First-principles data

## Nb2Co3Cu (R-3m), neutral Co vacancy, 24-atom cell
HISS results
remark: doubtful: the cells may be in different spin or electronic states, so their differences needn't come from the stated change
density of states within about 0.4 eV of the Fermi level: 0.473 states/eV per atom
net spin moment of the cell: 28.67 μB

## GaAl3N3As (P3m1)
r2SCAN results
density of states within about 0.4 eV of the Fermi level: 0.087 states/eV per atom

## intermetallic SrPtCuGa2 (Cmme), Al_Ga (5-fold site), sublattice concentration 1/12
r2SCAN results
density of states within about 0.4 eV of the Fermi level: 0.436 states/eV per atom

## intermetallic UPdIn (P31m)
HSE06 results
density of states within about 0.4 eV of the Fermi level: 0.470 states/eV per atom
spin polarisation near the Fermi level: 11.95 %
largest spin moment on one atom: 2.062 μB
observed: UPdIn (P-62m): ordered moment 1.5 μB (for U, at a low temperature)

## rhombohedral lanthanum iron oxide
PBEsol results
density of states within about 0.4 eV of the Fermi level: 0.567 states/eV per atom
spin polarisation near the Fermi level: -62.88 %
largest spin moment on one atom: 2.551 μB
observed: LaFeO3 (Pnma): ordered moment 4.6 μB (for Fe)

## WPd3Cu2 (P4/mmm), Cr substituting for W, 1 in 4
LDA results
density of states within about 0.4 eV of the Fermi level: 0.692 states/eV per atom
spin polarisation near the Fermi level: -1.37 %
largest spin moment on one atom: 1.476 μB

## lanthanum copper gallium germanide (La2Cu3GaGe4) (P-4m2), In_Ge (site 1 of 3), sublattice concentration 1/16
SOGGA results
density of states within about 0.4 eV of the Fermi level: 0.280 states/eV per atom

## ruthenium bismuth oxide (Ru2BiO6) (P-31m), neutral Bi_i, supercell of 27 atoms
LDA results
density of states within about 0.4 eV of the Fermi level: 0.678 states/eV per atom